GaAlP2 (P3m1) by PET-OMAD-S (machine-learned potential) => lowest ω_opt(Γ) (< 0 if imaginary) 82.15 1/cm
Zr3Si5C8 (P3m1), +2% uniaxial strain along [0001] by GGA-PBE (remark: doubtful) => ε∞ (isotropic average) 13.49, directionally averaged long-wavelength refractive index 3.672
antimony trisulfide, nanosheet, -0.8% uniaxial strain along the shortest lattice vector by GGA-PBE => elastic strain energy 0.495 meV atom⁻¹, σ2D (uniaxial, tensile positive) -0.582 N/m
YAl2BN4 (Cm), at p = 6 GPa by AM05 => hole effective mass mh* harmonically averaged over directions 0.733 m0
MgCdZn4O6 (P3m1) by revPBE => V/N 13.4 Å3/atom
NiAs-type titanium monosulfide by PET-OMAD-S (machine-learned potential) => V/N 14.3 Å3/atom; vs observed: volume 15.18 Å³/atom (diffraction)
BaPbZr2O6 (Pmm2), +1.5% biaxial strain in the (001) plane by vdW-DF (remark: doubtful) => electron band mass 0.71 m0
β-silicon nitride, biaxially strained by -0.5% in the (0001) plane by PBEsol+D3(BJ) => V/N 10.3 Å3/atom; vs observed: unstrained Si3N4 (P63/m): volume 10.39 Å³/atom (150 K, diffraction)
zirconium monosulfide (P4/nmm) by GGA-PBEsol => D(E) averaged from about 0.2 eV below to about 0.2 eV above EF 0.647 states/eV per atom
NaCr3Ni2O8 (Cm) by PBE+U => largest on-site spin moment 2.960 μ_B
WTiO4 (Cmmm), at p = 8 GPa by SCAN => D(E) averaged from about 0.2 eV below to about 0.2 eV above EF 0.540 states/eV per atom
Tl3VSe4 (I-43m) by GGA-PBE => a-axis length 7.905 angstrom, theoretical density 6.587 g/cc, average nearest-neighbor distance 2.645 angstrom
cubic perovskite RbMnF3 (Pm-3m) by DFT-LDA => largest on-site spin moment 4.007 μ_B
orthorhombic dimolybdenum carbide, biaxially strained by +2% in the (001) plane by GGA-PBE => largest Mo–ligand distance in the first coordination shell 2.150 angstrom, out-of-plane strain ε⊥ for the (001) orientation -1.566 %
NbW2Mo (P2/m), biaxially strained by -1% in the (001) plane by r²SCAN => a-axis length 2.736 angstrom, lattice parameter b 4.490 angstrom, length of lattice vector c 5.332 angstrom, theoretical density 14.32 g/cc, average nearest-neighbor distance 2.736 angstrom, shortest Mo–X distance (X in the first shell) 2.736 angstrom
layered perovskite rubidium tetrafluoromanganate(II) by PET-OMat-S (machine-learned potential) => V/N 18.7 Å3/atom
ScAl3O6 (P-3m1), biaxially strained by -2% in the (0001) plane by GGA-PBEsol => out-of-plane strain ε⊥ for the (0001) orientation 1.453 %
ScGe2SbTe5 (P3m1) by DFT-LDA => calculated bandgap energy 0.42 eV
Co3NiAl4 (R3) by GGA-PBE => formation enthalpy -0.48 eV/atom
CrB-type YGe (Cmcm) by GGA-PBEsol => calculated bandgap energy 0.00 eV; vs observed: band gap 0 eV (metallic, no gap)
LaSc2RuO6 (R3), sheared by +2.25% between the [0001] and [1-100] axes by HSE06+D3(BJ)-ATM => largest on-site spin moment 0.647 μ_B
α-SnO (P4/nmm), +1.5% biaxial strain in the (001) plane by optB88-vdW => lowest ω_opt(Γ) (< 0 if imaginary) 92.45 1/cm
CrCdSTe (P3m1), -0.5% uniaxial deformation along [1-100] by GGA-PBEsol => D(E) averaged from about 0.2 eV below to about 0.2 eV above EF 0.553 states/eV per atom, average vF 3.489 10⁵ m/s, spin polarisation near the Fermi level 1.10 %, largest on-site spin moment 3.170 μ_B, elastic strain energy 0.105 meV atom⁻¹, σ (uniaxial, tension positive) -0.249 GPa
HfZrTi2O8 (Pm), +2% uniaxial strain along [001] by HSE => calculated bandgap energy 4.98 eV